Simulation summary

When As2Ba3P in P-62m, no. 189 is calculated with PBEsol, the electron band mass is 0.25 m_e.
When CGePb8 in R3m, no. 160 is calculated with r2SCAN (remark: without LO-TO splitting), the highest Γ-point phonon frequency is 442 cm-1.
We ran PBEsol on Al3Co6CuW2 in I4mm, no. 107 and found that its formation enthalpy is -0.27 eV per atom.
In experiments on unstrained Ca3SiO (Pnma), the volume is 20.98 Å³/atom (diffraction). When Ca3SiO in Imma (-1.2% uniaxial strain along [010]) is calculated with HSE06, the atomic volume is 20.7 Å³ per atom.
We ran PET-OMat-S (machine-learned potential) on As2GaIn4P3 in R3m, no. 160 and found that its atomic volume is 26.6 Å³ per atom.
When MgMnSn in P4/nmm, no. 129 is calculated with PET-OMat-S (machine-learned potential) (remark: without LO-TO splitting), the highest Γ-point phonon frequency is 224 cm-1.
We ran r2SCAN on CdZrZn2 in P4/mmm (on the lattice of MgZrZn2) and found that its mean nearest-neighbor separation is 2.838 Å and its mean bond length between the Cd site and its 12 nearest neighbours is 2.925 Å.
We ran HSE06 on BaMn2PAs in I4mm (remark: doubtful: it relaxed to a cell whose proportions differ from the given one's by over 8%) and found that its single-crystal elastic constant C13 is 24.44 GPa, its single-crystal elastic constant C33 is 63.61 GPa, its single-crystal elastic constant C44 is 13.29 GPa, its largest single-site spin moment (m_max) is 4.492 μB, its isotropic Poisson ratio (VRH) is 0.280 and its polycrystalline P-wave velocity is 3.985 km s⁻¹.
We ran LDA on AsGaIn3P3 in Cm, no. 8 (under biaxial strain of -1.2% in the (001) plane) and found that its atomic volume is 23.8 Å³ per atom.
We ran r2SCAN on Fe7NiN2 in I4/mmm and found that its lowest Γ-point phonon frequency excluding acoustic modes (imaginary reported as negative) is 95.94 cm-1.
When As2Cd in I4_122, no. 98 (uniaxial [001] strain of -0.8%) is calculated with PET-OMAD-S (machine-learned potential), the atomic volume is 24.8 Å³ per atom.
When AuNiYZn in R3m, no. 160 (under biaxial strain of +0.75% in the (0001) plane) is calculated with PBEsol, the atomic volume is 17.9 Å³ per atom.
We ran PBEsol on AgCuPS4 in I-4, no. 82 (under biaxial strain of -1.5% in the (001) plane) and found that its electronic DOS in a window of about ±0.2 eV centered on the Fermi energy is 0.747 states/eV per atom, its E_strain is 1.256 meV/atom and its average in-plane normal stress (+ tensile, − compressive) is -0.486 GPa.
When As4GeSiZn2 in I-4, no. 82 is calculated with mBEEF, the formation enthalpy is -0.24 eV per atom.
When Ge2SSe3 in Pmn2_1, no. 31 is calculated with rev-vdW-DF2, the electronic DOS in a window of about ±0.4 eV centered on the Fermi energy is 0.400 states/eV per atom.
When YGe2TaO8 in I-4 is calculated with r2SCAN (remark: without LO-TO splitting), the highest Γ-point phonon frequency is 802 cm-1.
We ran PBEsol on Al4CaCd in F-43m, no. 216 and found that its atomic volume is 20.1 Å³ per atom.
When BaMg3O5Sr in Imm2, no. 44 is calculated with rigid-ion Morse (force field), the atomic volume is 13.8 Å³ per atom.
We ran HLE17 on HfNbO8SrV in Cm, no. 8 and found that its hole effective mass (harmonic mean over directions) is 2.918 m_e.
When C3Si2Sn3 in Fmm2, no. 42 is calculated with PET-MAD-S 1.6 (machine-learned potential), the formation enthalpy is 0.61 eV per atom.
We ran PBEsol on AuHg2AlS4 in I-42m (on the lattice of AgHg2AlS4) (remark: without LO-TO splitting) and found that its highest Γ-point phonon frequency is 405 cm-1.
When BaInPtZn in R3m, no. 160 (uniaxial [0001] strain of +0.75%) is calculated with HSE12s+SOC, the electronic DOS in a window of about ±0.2 eV centered on the Fermi energy is 0.454 states/eV per atom and the mean magnitude of the group velocity on the Fermi surface is 5.203 10⁵ m/s.
We ran HSE06 on In3NaP2Te2 in P-4m2, no. 115 (under biaxial strain of -3% in the (001) plane) (remark: without LO-TO splitting) and found that its highest Γ-point phonon frequency is 332 cm-1.
When inverse spinel Mg2O4Ti in Imma, no. 74 is calculated with AM05+U, the calculated band gap Eg is 3.07 eV.
When CdCu2GeSeTe3 in Cm, no. 8 is calculated with r2SCAN, the lowest Γ-point phonon frequency excluding acoustic modes (imaginary reported as negative) is 44.81 cm-1.
In experiments on NaBr (Fm-3m), the volume is 26.64 Å³/atom (diffraction). When rock-salt NaBr in Fm-3m is calculated with r2SCAN, the atomic volume is 26.1 Å³ per atom.
When GaInPSb in P4/nmm, no. 129 (in the InGaSbAs lattice) is calculated with HSE06, the calculated band gap Eg is 0.00 eV.
When Mo4W5 in P-3m1, no. 164 is calculated with PBEsol, the atomic volume is 15.5 Å³ per atom.
We ran HSE06 on CsCl-type AuMg (+2.25% biaxial (001) strain at constant perpendicular cell length) and found that its electronic DOS in a window of about ±0.2 eV centered on the Fermi energy is 0.255 states/eV per atom, its mean magnitude of the group velocity on the Fermi surface is 15.27 10⁵ m/s, its E_strain is 10.00 meV/atom and its average in-plane normal stress (+ tensile, − compressive) is 3.929 GPa.
When C15 ZrCo2 in Fd-3m (+1.6% uniaxial strain along [001], other dimensions held) is calculated with r2SCAN, the electronic DOS in a window of about ±0.2 eV centered on the Fermi energy is 1.241 states/eV per atom, the isotropically averaged Drude plasma energy is 3.822 eV, the intraband plasma frequency ωp (E ∥ ab) is 3.807 eV, the intraband plasma energy for polarisation parallel to the c axis is 3.853 eV, the mean ρ0 × λ over crystal directions is 8.473 10⁻¹⁶ Ω m² and the ab-plane ρ × λ is 8.600 10⁻¹⁶ Ω m².
We ran PBEsol on O8Pb3Ta2 in R-3m, no. 166 (remark: doubtful: the cell is unstable against strain in DFT) and found that its single-crystal elastic constant C11 is 86.13 GPa, its single-crystal elastic constant C12 is 62.52 GPa, its single-crystal elastic constant C13 is 78.87 GPa, its single-crystal elastic constant C33 is 211.5 GPa and its single-crystal elastic constant C44 is -14.16 GPa.
We ran r2SCAN on AlCa2Zn3 in Cm, no. 8 and found that its volumetric mass density is 3.971 g/cm^3, its mean nearest-neighbor separation is 2.769 Å, its cell parameter a is 10.52 Å, its lattice parameter b is 4.491 Å, its unit-cell edge length c is 7.336 Å and its lattice angle β of the conventional cell is 132.9 °.